With GGA-PBEsol, we obtain for monoclinic Pb4GeSn3 (#8) a formation energy of 0.21 eV per atom.
With HSE06 hybrid DFT, we obtain for LuAgCuZn3 (Amm2) a density of states within about 0.4 eV of the Fermi level of 0.354 states/eV per atom.
With HSE06 hybrid DFT, we obtain for trigonal CsNaSeF6 (#149) (-2% biaxial strain in the (0001) plane) a computed band gap of 5.86 eV.
With r2SCAN meta-GGA, we obtain for Ba2AlGeP (P21/m) a density of 4.392 g/cm³, a mean distance to the nearest neighbour of 2.776 Å, a lattice constant a of 7.184 Å, a lattice constant b of 4.585 Å, a lattice constant c of 9.338 Å and a β of the conventional cell of 94.95 °.
Calculations on rhombohedral BaLa2SnO6 (#146) (+1.5% uniaxial strain along [0001]) with RS-DDH yield a computed band gap of 5.47 eV.
With PET-OMat-S (machine-learned potential), we obtain for tetragonal CaRu2GeAs (#107) a formation energy of -0.58 eV per atom.
With HSE06 hybrid DFT, we obtain for cubic KPN2 (#227) an electron effective mass of 0.47 electron masses.
With r2SCAN meta-GGA, we obtain for rhombohedral SnSiGe2 (#160) (+3% biaxial strain in the (0001) plane, other dimensions held) a computed band gap of 0.00 eV.
Calculations on triclinic AsSe3S2F (#1) with BEEF-vdW (remark: doubtful: it relaxed to a cell whose proportions differ from the given one's by over 8%) yield a hole mass (harmonic mean over directions) of 0.758 m_e and an energy of mixing from AsS5F and AsSe5F in the P1 structure of 8.405 meV/atom.
Calculations on orthorhombic AgSn2 (#58) with AM05 yield a formation energy of 0.07 eV per atom.
Calculations on orthorhombic GeSiO4 (#65) (+4.5% shear strain between [001] and [100]) with GGA-PBEsol yield an energy relative to the unstrained cell of 11.55 meV/atom and a shear stress of 9.534 GPa.
Experimentally, Ge (Fd-3m) has a volume of 22.64 Å³/atom (298 K, diffraction). Calculations on Ge with r2SCAN meta-GGA yield a volume of 22.8 Å³ per atom.